Within r²SCAN, NaCl-type indium phosphide is found to have a volume of 20.8 Å³/atom. As measured, InP (F-43m) has a volume of 25.41 Å³/atom (diffraction). Within LAK, beta-cesium chloride (P = 3 GPa) is found to have a volume of 37.4 Å³/atom. When CsCl (Fm-3m) at ambient pressure is measured, the volume is 43.24 Å³/atom (diffraction).